* Cs2SrPbF6 (space group Fm-3m): GGA-PBEsol computed energy gap 4.66 eV
* aluminum nitride (AlN) (space group F-43m), (110) facet, 9.3 Å thick layer: HSE06 computed energy gap 3.88 eV [lab value: bulk AlN (zincblende, F-43m): band gap = 5.34 eV]
* SnPb3C2Ge2 (space group P3m1), (11-20) surface, 4.1 Å film: GGA-PBE computed energy gap 0.48 eV
* InAlPAs (11-20) surface (space group P3m1), 6.2 Å thick layer: HSE06@PBE computed energy gap 1.47 eV
* AgBiAsI (11-20) surface (space group R3m), 12.5 Å thick layer: HSE06+D3(BJ) (remark: doubtful: the cells may differ in a second way, such as a distortion that only some of them made, so their differences needn't come from the stated change) computed energy gap 1.42 eV
* Cd2I3Cl (space group R-3m): r²SCAN+D3(BJ) computed energy gap 2.38 eV
* SnGe2Si7C2 (space group Cm): r²SCAN computed energy gap 0.00 eV
* Ga2TeSe (space group Cm), sheet, 3 monolayers: LDA computed energy gap 0.39 eV [lab value: GaTe0.5Se0.5 (alloy, monoclinic, C2/m): band gap = 1.8 eV (nanostructure, photoluminescence)]
* 2H-copper gallium oxide (10-10) surface, 5.1 Å thick layer: B3LYP+D4 computed energy gap 2.57 eV [lab value: bulk CuGaO2 (phase not stated): optical gap = 3.6 eV (direct absorption edge, at F and L points)]
* PbGeS3 (space group P21/c), sheet, 1 layer: HSE06@PBE computed energy gap 3.09 eV [lab value: bulk PbGeS3 (monoclinic, P21/c): band gap = 2.57 eV]
* Co2PtCu (110) surface (space group Pmmm), 4.2 Å thick layer: GGA-PBEsol computed energy gap 0.00 eV
* Mo3Al (010) surface (space group Immm), 4.4 Å thick layer: r²SCAN+rVV10 computed energy gap 0.00 eV [lab value: bulk Mo3Al (Pm-3n): band gap = 0 eV (a metal, no gap)]
* Al2In2GaP5 (space group Pm): PBE+D3 computed energy gap 1.18 eV
* Cr4O4Br3Cl, sheet: HSEsol computed energy gap 2.99 eV
* LiAgTe (space group F-43m): PBE+D3(BJ) computed energy gap 0.78 eV
* AlNbTe4 (space group P2/m): SCAN computed energy gap 0.00 eV